[LDA] α-CsReO4 (space group I41/amd), at 4 GPa: calculated minimum vertical band gap = 4.296 eV
[HSE] Pb₃STeSe (space group #12), (100) biaxial strain, ε = -2.4%: calculated minimum vertical band gap = 0.833 eV, hole eff. mass (directional harmonic avg.) = 0.130 m₀, strain energy = 7.504 meV/atom, mean in-plane stress σ∥ (positive = tensile) = -1.707 GPa
[HSE] TaNbO₅ (space group #8), +4.5% [001]/[010] shear strain: calculated minimum vertical band gap = 4.499 eV, strain energy = 2.537 meV/atom, τ = 1.014 GPa
[rSCAN] Ca₄NiO₆ (space group #167): calculated minimum vertical band gap = 1.750 eV
[vdW-DF-cx] HfSn₂S₂Se₄ (space group #8), +0.8% uniaxial strain parallel to [010]: calculated minimum vertical band gap = 0.834 eV
[LDA] beta-Y2NCl3 (space group C2/m), +2.4% uniaxial strain along [010], other dimensions held: calculated minimum vertical band gap = 2.548 eV
[r²SCAN] Ca3BiClBr2 (space group P4/mmm): calculated minimum vertical band gap = 1.992 eV
[HSE] enargite-type copper selenophosphate, +2% uniaxial strain parallel to [100] (remark: doubtful: the result may owe much to the strain of another method's geometry): calculated minimum vertical band gap = 1.110 eV [experimental value: unstrained Cu3PSe4 (Pmn21): band gap = 1.35 eV (optical band gap)]
[HSE06+D3] Sn₂PtS₃Se₃ (space group #156), under biaxial strain of +1.6% in the (0001) plane, other dimensions fixed: calculated minimum vertical band gap = 1.953 eV, strain energy = 6.251 meV/atom, mean in-plane stress σ∥ (positive = tensile) = 2.677 GPa
[r2SCAN+D3(BJ)] KrF3 (space group P21/c): calculated minimum vertical band gap = 3.111 eV
[r2SCAN+D3(BJ)] Ti₂HfS₄Se₂ (space group #8): calculated minimum vertical band gap = 0.443 eV
[rVV10] CH₃Cl (space group #14), under 4 GPa pressure: calculated minimum vertical band gap = 5.050 eV
[r2SCAN+rVV10] InGa₇Te₃Se₅ (space group #156): calculated minimum vertical band gap = 0.605 eV
[HSE] wurtzite boron phosphide: calculated minimum vertical band gap = 3.636 eV, hole eff. mass (directional harmonic avg.) = 0.339 m₀ [experimental value: BP (F-43m): smallest direct gap = 4.25 eV (film, photo- and electroreflectance)]
[GW (G0W0 from r2SCAN)] In₄Al₂P₃Sb₂As (space group #146), (101̄0) biaxial strain, ε = -0.75%: calculated minimum vertical band gap = 0.545 eV
[r2SCANh] Y₆MoO₁₂ (space group #148): calculated minimum vertical band gap = 3.645 eV